DFT results

LaPt3Ga2 [P6/mmm], +2% biaxial strain in the (0001) plane; MACE-MPA-0 (machine-learned potential); volume: 19.1 Å³/atom
Ca2Ag3Ga3 [Pm], +1.5% biaxial strain in the (010) plane; GGA-PBE; volume: 21.9 Å³/atom
LaRu2Si2 [I4/mmm]; PET-OMAD-S (machine-learned potential); volume: 17.4 Å³/atom
InTe [R3m]; PBE+D3; volume: 36.5 Å³/atom [measured: InTe (Fm-3m): volume 29.22 Å³/atom (diffraction)]
BaSb2 [P21/m], -3% uniaxial strain along [010]; PET-MAD-S 1.6 (machine-learned potential); volume: 35.8 Å³/atom
ScAlN2 [R-3m]; r²SCAN+D3(BJ)-ATM; volume: 9.7 Å³/atom
GaAlPSb [Pmm2]; LDA; volume: 23.8 Å³/atom
CoNiGeSi [P21], -1% biaxial strain in the (010) plane; GGA-PBE; volume: 11.8 Å³/atom
GaBN2 [P-62m]; rev-vdW-DF2; volume: 11.5 Å³/atom
W2MoO9 [Cmmm]; PET-MAD-S 1.6 (machine-learned potential); volume: 14.9 Å³/atom
SnGeSi5C5 [Cm], +1% biaxial strain in the (001) plane; PET-MAD-S 1.6 (machine-learned potential); volume: 17.5 Å³/atom
Sc5InN6 [P2/m], +1% uniaxial strain along [010]; r²SCAN; volume: 11.7 Å³/atom